Calculated properties

When LaGaAl3 (I4mm) is calculated with DFT-r2SCAN, the formation energy is -0.5 eV/atom.
When AlU3O6(OH)6 (R-3) is calculated with DFT-r2SCAN, the magnetic moment is 0.0 μB/atom.
We ran DD-r2SCANH with spin-orbit coupling on Cu3ScSe3 (R-3) and found that its calculated band gap is 1.4 eV.
We ran DFT-r2SCAN on Al2V3Mo7O18 (P1) and found that its formation energy is -2.2 eV/atom.
When LiCrVO6 (P1) is calculated with r2SCAN+U, the calculated least direct gap is 2.46 eV.
We ran r2SCAN+U on Li2CrCl3F (C2/m) and found that its volume is 18 Å³/atom.
We ran the Bethe-Salpeter equation (on r2SCAN's bands) on LiBaLaWO6 (P1) and found that its binding energy of the lowest singlet exciton by the Bethe-Salpeter equation is 1.084 eV, its height of the first bright exciton above the lowest singlet is 329 meV, its separation of the lowest singlet from the first that isn't dark is 0.000 meV, its total oscillator strength of the first bright exciton is 0.10 per nm³, its best-polarised oscillator strength of the first bright exciton is 0.3 per nm³ and its height of the lowest singlet exciton above the lowest triplet is 288.4 meV.
When Tl2MnPdCl6 (C2) is calculated with r2SCAN+U, the magnetic moment is 0.0 μB/atom.
We ran r2SCAN+rVV10 on NiCo3O3F2 (P3m1) and found that its largest atomic moment is 2.54 μB, its magnetisation is 0.13 T and its lead of parallel spins over the best other order is -93 meV per magnetic atom.
We ran r2SCAN+rVV10 on Cs3Fe2O4 (Immm) and found that its volume is 24 Å³/atom.
We ran DFT-PBE on NbCo3B4 (P6_3/m) and found that its volume is 9 Å³/atom.
When Mo3Ru3H4 (P3m1) is calculated with DFT-r2SCAN, the volume is 9 Å³/atom.
When ZrP2S6 (P4_2/m) is calculated with DFT-HSE06, the calculated least direct gap is 2.82 eV.
We ran DFT-PBE on CrFe5C2 (P2_1/m) and found that its magnetic moment is 0.9 μB/atom.
When CsInO2 (I-42d) is calculated with DFT-PBE, the magnetic moment is 0.0 μB/atom.
We ran DFT-HSE06 on tetragonal bismuth(III) oxyiodide and found that its calculated least direct gap is 2.60 eV and its calculated band gap with spin-orbit coupling is 1.87 eV. When BiOI (P4/nmm) is measured, the smallest direct gap is 1.94 eV (298 K, optical absorption) and the band gap is 1.7 eV (powder, diffuse-reflectance absorption edge).